DFT results

Crystal & Symmetry & Case & Theory & Remark & Result & experiment \\
\hline
ZrS3 & P21/m & - & rVV10 & without LO-TO splitting & ω_max(Γ) 499 cm⁻¹ & highest zone-centre phonon 527 cm⁻¹ (monoclinic ZrS3 type, Raman spectroscopy) \\
orthorhombic AlYO3 & - & +2.4% [100] uniaxial strain, lateral dimensions fixed & HSE06+BSE & - & refractive index n at 589 nm with electron-hole interaction 2.030 & unstrained AlYO3 (Pnma): refractive index 1.95 \\
In2SbAlP3As & Pm & - & DFT (r2SCAN) & - & cell volume per atom 25.4 Å^3/atom & - \\
NiPdGe & P4/nmm & - & hybrid DFT (HSE06) & doubtful: it includes the strain energy of another functional's geometry & ΔEf -0.58 eV atom⁻¹ & - \\
Al2Ga2P3Sb & C2 & cell parameters taken from Ga2Al2As3Sb & hybrid DFT (HSE06) & - & calculated minimum direct band gap 1.674 eV & - \\
AgYBaSTeSe & Cmc21 & - & DFT (PBEsol) & - & cell volume per atom 26.4 Å^3/atom & - \\
GaNiRuZr & F-43m & - & DFT (PBEsol) & - & density of states within about 0.2 eV of the Fermi energy 0.709 states/eV per atom; mean magnitude of the group velocity on the Fermi surface 3.531 10⁵ m/s; directionally averaged bare plasma frequency 4.323 eV; orientation-averaged ρλ product 10.20 10⁻¹⁶ Ω m² & - \\
Hg2Cd2SeTe3 & Amm2 & - & DFT (r2SCAN) & - & frequency of the lowest Γ-point optical mode (negative values denote imaginary frequencies) 17.82 cm⁻¹; directionally averaged lattice thermal conductivity κL at room temperature 0.916 W/(m K); orientation-averaged phonon thermal conductivity at room temperature for isotopically pure material 0.918 W/(m K) & - \\
PtPd3S8 & P-3m1 & - & r2SCAN+rVV10 & - & density of states within about 0.4 eV of the Fermi energy 0.256 states/eV per atom & - \\
La2Se3 & R-3c & - & DFT (PBEsol) & - & frequency of the lowest Γ-point optical mode (negative values denote imaginary frequencies) 44.10 cm⁻¹; directionally averaged lattice thermal conductivity κL at room temperature 1.506 W/(m K); κL (⊥ c, 300 K) 1.486 W/(m K); c-axis lattice thermal conductivity at room temperature 1.545 W/(m K); orientation-averaged phonon thermal conductivity at room temperature for isotopically pure material 1.513 W/(m K) & - \\
Cu2CaBaP2 & P-3m1 & - & WC & - & density of states within about 0.2 eV of the Fermi energy 0.196 states/eV per atom & - \\
Ca2SiGeO6 & Pmc21 & - & GW (G0W0 from r2SCAN) & - & calculated bandgap energy 6.55 eV & - \\
GaCdSc2 & Fm-3m & - & MS2 & - & density of states within about 0.2 eV of the Fermi energy 0.732 states/eV per atom; mean magnitude of the group velocity on the Fermi surface 3.086 10⁵ m/s & - \\
Au2KRbSeS & Amm2 & - & r2SCAN+D3(BJ)-ATM & doubtful: it includes the strain energy of another functional's geometry & energy of mixing ΔE_mix (reference states: RbKAu2S2 and RbKAu2Se2, both in space group Amm2) 5.738 meV atom⁻¹ & - \\
Mo3Ir2Cu3 & Amm2 & - & PET-MAD-S 1.6 (machine-learned potential) & - & ΔEf 0.15 eV atom⁻¹ & - \\
ScNi4Ga & Cmmm & - & DFT (PBEsol) & - & density of states within about 0.2 eV of the Fermi energy 0.609 states/eV per atom; VRH shear modulus G 78.03 GPa; E_VRH 203.0 GPa; Poisson's ratio from the Hill-averaged bulk and shear moduli 0.300; vL (polycrystal) 6.034 km s⁻¹; polycrystalline shear wave velocity 3.222 km s⁻¹ & - \\